First-principles data

Task: estimate the HSE result for InGa2AlSb4 (Amm2).
Answer: computed minimum direct band gap 0.739 eV and directionally averaged hole effective mass (harmonic mean) 0.106 mₑ

Q: What does DD-r2SCANH give for ZnCs2GeTe4 (I-42m) (with the lattice vectors of Cs2ZnSnTe4)?
A: The computed minimum direct band gap is 2.400 eV.

Measurements on ZrO2 (phase not stated) find a formation enthalpy of -258.2 kcal/mol (298 K).
Task: estimate the r2SCAN+D3(BJ)-ATM result for ferroelectric orthorhombic ZrO2 (remark: doubtful: it includes the strain energy of another functional's geometry).
Answer: formation energy per atom -3.76 eV/atom

Task: estimate the EAM (force field) result for Al6WMoTi4 (C2/m) (remark: without LO-TO splitting).
Answer: ω_max(Γ) 291 cm^-1

Q: What does MACE-MPA-0 (machine-learned potential) give for Al2Ga2Zn4CaLi (C222)?
A: The formation energy per atom is -0.18 eV/atom.

Q: What does rev-vdW-DF2 give for Ge3S2Se4 (P-3m1)?
A: The electronic density of states near the Fermi level (within about 0.2 eV) is 0.254 states/eV per atom.

When unstrained WB (Cmcm) is measured, the band gap is 0 eV (a metal, no gap).
Task: estimate the HISS result for beta-WB (Cmcm) (+2.4% uniaxial strain along [010]).
Answer: computed bandgap energy 0.00 eV

Q: What does vdW-DF3-opt2 give for IrTi3Hf2 (R-3m)?
A: The electronic density of states near the Fermi level (within about 0.4 eV) is 1.239 states/eV per atom.

Task: estimate the GGA-PBEsol result for MoB (I41/amd) (+1.6% biaxial strain in the (100) plane) (remark: without LO-TO splitting).
Answer: ω_max(Γ) 686 cm^-1

Task: estimate the DFT-LDA result for LiNi2IO6 (R3).
Answer: net magnetization 0.00 μB per atom

Q: What does DFT-LDA give for CsBrCl2 (R-3m)?
A: The directionally averaged hole effective mass (harmonic mean) is 1.565 mₑ, the arithmetic mean of the Voigt and Reuss shear moduli is 9.42 GPa, the Hill-averaged Young's modulus is 24.36 GPa, the C11 is 34.84 GPa and the C12 is 14.48 GPa.

Q: What does PET-MAD-S 1.6 (machine-learned potential) give for In3Al5P6Bi2 (R3m)?
A: The lowest zone-center optical phonon frequency (negative if imaginary) is 19.59 cm^-1.

Q: What does DFT-LDA give for PdSr2O4 (Cmmm)?
A: The directionally averaged hole effective mass (harmonic mean) is 1.442 mₑ, the arithmetic mean of the Voigt and Reuss shear moduli is 49.14 GPa, the Hill-averaged Young's modulus is 127.5 GPa, the ν (Hill average) is 0.297 and the speed of sound (longitudinal, polycrystalline) is 5.745 km/s.

Q: What does HSE give for ScIn2Cu3O6 (C2/m)?
A: The computed minimum direct band gap is 2.417 eV.

Task: estimate the DFT-LDA result for SrPb2Bi (P4/mmm) (-1.6% biaxial strain in the (110) plane).
Answer: mean atomic volume 28.9 Å³/atom

Q: What does r2SCAN+D3(BJ) give for Sn3Hf2S4Se6 (P3m1)?
A: The mean atomic volume is 24.6 Å³/atom.